Calculated properties

| formula | symmetry | system | functional | remark | result | measured |
|---|---|---|---|---|---|---|
| TaW2MoP4 | Pmm2 | - | PET-MAD-S 1.6 (machine-learned potential) | - | atomic volume 14.8 Å3/atom | - |
| In2 Ir1 La1 | Cmcm, orthorhombic | - | optB88-vdW | - | atomic volume 23.7 Å3/atom | - |
| BiSb3P4O4 | P1 | - | rVV10 | - | conduction-band effective mass 0.25 mₑ | - |
| Cs2SnH6 | P-3m1 | - | DFT-LDA | - | computed E_gap 1.31 eV | - |
| Hf3 Rh4 Ta1 | Cm, monoclinic | - | PET-OMat-S (machine-learned potential) | - | atomic volume 17.4 Å3/atom | - |
| Al3 B1 P4 | R3m, rhombohedral | cell parameters taken from Al₃BAs₄ | DFT (PBEsol) | - | computed E_gap 0.82 eV | - |
| Br4 Cs1 In1 Tl2 | P2/m, monoclinic | cell parameters taken from RbTl₂InBr₄ | HSE06 hybrid DFT | - | computed E_g (direct) 2.724 eV | - |
| Al1 Se3 Sr1 Te1 Tl1 | Aem2, orthorhombic | - | PET-OMAD-S (machine-learned potential) | - | formation energy -0.89 eV/atom | - |
| Br3 Cl1 K1 O1 V1 | P1, triclinic | - | rVV10 | - | bulk modulus K 18 GPa | - |
| Mg2InSc3Cu6 | Immm | - | HSE06 hybrid DFT | - | atomic volume 16.5 Å3/atom | - |
| cobalt monosilicide | Immm, orthorhombic | [010]–[001] shear strain: +1.12% | MACE-MPA-0 (machine-learned potential) | - | lowest zone-center optical phonon frequency (negative if imaginary) 109.2 cm-1 | - |
| Mg1 N4 W1 Zn2 | I4̄2m, tetragonal | - | G0W0+BSE | - | refractive index at λ = 589 nm from the Bethe–Salpeter equation 2.548 | - |
| Al1 Be1 In1 S3 Se1 | P1, triclinic | - | r2SCAN+rVV10 | doubtful | direction-averaged hole mass m_h (harmonic mean) 0.663 mₑ | - |
| calcium magnesium silicide | P4/nmm, tetragonal | - | PET-OMAD-S (machine-learned potential) | - | arithmetic mean of the Voigt and Reuss shear moduli 37.75 GPa; polycrystalline Young's modulus (Hill) 89.96 GPa; c11 106.3 GPa; c12 9.69 GPa; c13 28.46 GPa; c33 91.95 GPa | - |
| nickel(II) tungstate | P2/c, monoclinic | (010)-plane biaxial strain: +1.5%, cell clamped out of plane | MACE-MPA-0 (machine-learned potential) | not the ground state; without LO-TO splitting | ω_max(Γ) 815 cm-1 | unstrained NiWO4 (monoclinic wolframite, P2/c): highest zone-centre phonon 892 cm⁻¹ (single crystal, 300 K, polarized Raman scattering) |
| Ca3 Zn1 | Pm3̄m, cubic | - | DFT (PBEsol) | doubtful | ⟨v_F⟩ 2.484 10⁵ m/s | - |
| HfTiO4 | P-421m | - | DD-RSH-CAM | - | computed E_g (direct) 5.164 eV | - |
| chromium monoboride | Pnma, orthorhombic | - | r2SCAN meta-GGA | - | N(E) within ~0.2 eV of E_F 0.724 states/eV per atom | - |
| Ag1 I5 Zn2 | P1, triclinic | P = 1.5 GPa | HSE06 hybrid DFT | - | computed E_gap 3.18 eV | - |
| Na2CuAsS4 | I-42m | - | HSE06 hybrid DFT | without LO-TO splitting | ω_max(Γ) 404 cm-1 | - |
| Al4 As4 Ga1 Sb1 | Imm2, orthorhombic | - | evGW0@r2SCAN | - | computed E_g (direct) 1.967 eV | - |
| Al1 As2 Ga4 P3 | R3m, rhombohedral | (101̄0)-plane biaxial strain: +3%, cell clamped out of plane | r2SCAN meta-GGA | - | strain energy per atom 22.61 meV per atom; mean in-plane stress σ_∥ (positive = tensile) 5.303 GPa | - |
| CsKGeCl6 | F-43m | - | r2SCAN meta-GGA | - | formation energy -1.62 eV/atom | - |
| O1 Pd1 Rb2 Se1 | Imm2, orthorhombic | [010]–[001] shear strain: +3.6% | DFT (PBEsol) | - | lowest zone-center optical phonon frequency (negative if imaginary) 49.51 cm-1 | - |
| Ba1 Pb1 S1 Se1 | R3m, rhombohedral | - | HSE06 hybrid DFT | - | atomic volume 31.2 Å3/atom | - |
| Ta1 V5 | C2/m, monoclinic | - | PET-OMat-S (machine-learned potential) | - | highest Gamma-point phonon wavenumber of the calculated cell 249.6 cm-1 | - |
| Co1 Ir2 Ta1 | I4̄m2, tetragonal | - | HSE06 hybrid DFT | - | lowest zone-center optical phonon frequency (negative if imaginary) 88.32 cm-1 | - |
| Au2 Nb3 | I4/mmm, tetragonal | -1.2% biaxial strain parallel to (001) | MACE-MPA-0 (machine-learned potential) | without LO-TO splitting | ω_max(Γ) 207 cm-1 | - |
| As6 Ca4 Nb1 Ta1 | C2, monoclinic | - | optB88-vdW | - | formation energy -0.82 eV/atom | - |
| Au2 Cr1 O2 | P3̄m1, trigonal | +0.5% biaxial strain parallel to (0001) | HISS | doubtful | N(E) within ~0.2 eV of E_F 0.152 states/eV per atom | - |
| R-niobia | - | [010]–[001] shear strain: +5.4% | DFT (PBEsol) | - | computed E_gap 2.15 eV | Nb2O5 (phase not stated): band gap 3.4 eV (n-type) |
| Cd2 S1 Se1 | Cmmm, orthorhombic | - | DFT (PBEsol) | - | atomic volume 27.8 Å3/atom | - |